Simulation summary

formula; space group; case; theory; result; experimental value
3C-SiC; F-43m; +2.4% uniaxial strain along [001]; MACE-MPA-0 (machine-learned potential); volume per atom 10.6 Å3/atom; unstrained SiC (F-43m): volume = 10.35 Å³/atom (diffraction)
CsGeClI2; P4/mmm; -; PBEsol; formation energy -1.14 eV atom⁻¹; -
NiCu₃; Pmmm; -; LDA; mean Fermi velocity ⟨vF⟩ 5.024 10⁵ m/s; -
ZnSiO₃; Ibam; -; PBEsol; "crystallographic density Dx 3.320 g cm⁻³; mean nearest-neighbour distance 1.697 angstrom; unit-cell edge length a 9.375 angstrom; unit-cell edge length b 10.95 angstrom; lattice parameter c 5.514 angstrom; shortest interatomic distance involving Zn 1.937 angstrom"; ZnSiO3 (amorphous): density = 3.86 g/cm³ (glass)
B4 MgSe; -; -; HSE06@PBE; calculated minimum direct band gap 3.577 eV; MgSe (zincblende, F-43m): band gap = 4.0 eV
CaScBiTe2Se2; P2/m; -; PET-OMat-S (machine-learned potential); bulk modulus B 35 GPa; -
Ta₂O₅; Cmmm; +1% strain applied along the [010] axis; PBE; volume per atom 14.2 Å3/atom; unstrained Ta2O5 (Pmmm): volume = 12.73 Å³/atom (diffraction)
ScBiAl₂O₆; R3; -; mBJ; effective mass of electrons 0.65 m_e; -
KLaTiNbO₆; F-43m; +1.6% axial strain along [111] at fixed cross-section; PBEsol; "mean nearest-neighbour distance 2.121 angstrom; min. O–1NN distance 1.965 angstrom; longest O–neighbour distance in the first coordination sphere 2.005 angstrom"; -
WMo₃S₃Te₅; Pm; ε_biax = -1.6% in the (001) plane; rev-vdW-DF2; "longest Mo–neighbour distance in the first coordination sphere 2.740 angstrom; perpendicular strain ε⊥ along the (001) normal 0.857 %"; -
monoclinic Ag₃VO₄; -; ε_biax = +1.5% in the (001) plane; PBEsol; "mh* (harmonic average over directions) 1.111 m_e; strain energy Es 0.749 meV atom⁻¹; average of the two in-plane principal stresses (tension taken as positive) 0.762 GPa"; -
In₂GaAlO₆; P-6m2; -; PBE+D3; mh* (harmonic average over directions) 1.802 m_e; -